First-principles data

BaCaTiSe₄ (P4/nbm) / r2SCAN / average volume per atom: 35.1 Å3/atom
Y₂Co₃Al (R3̄m) / r2SCAN+rVV10 / average volume per atom: 15.6 Å3/atom
germanium monotelluride (P3m1) / rVV10 / average volume per atom: 32.1 Å3/atom [expt.: GeTe (Fm-3m): volume 27.16 Å³/atom (diffraction)]
Sc₂InAl₃N₆ (P3̄m1), -0.8% biaxial strain in the (0001) plane / GAM / average volume per atom: 10.2 Å3/atom
La4In3Ga (R-3m) / PBEsol / average volume per atom: 28.5 Å3/atom
zinc germanium arsenide (P4̄m2) / PBEsol / average volume per atom: 22.4 Å3/atom [expt.: ZnGeAs2 (I-42d): volume 22.40 Å³/atom (diffraction)]
Co (R-3m) / r2SCAN / average volume per atom: 10.7 Å3/atom [expt.: Co (Fm-3m): volume 11.13 Å³/atom (291 K, diffraction)]
Mg5ZnS2Te4 (Cm) / HISS / average volume per atom: 28.7 Å3/atom
MgAlGaSnAs₄ (I4̄) / PBEsol+D3(BJ) / average volume per atom: 24.4 Å3/atom
PbSn₄Se₅ (R3̄m) / BEEF-vdW / average volume per atom: 29.2 Å3/atom
CeCoGe₃ (Fmm2) / LDA / average volume per atom: 17.1 Å3/atom [expt.: CeCoGe3 (I4mm): volume 18.34 Å³/atom (diffraction)]
GeSbSe₃ (R3̄) / BEEF-vdW / average volume per atom: 30.3 Å3/atom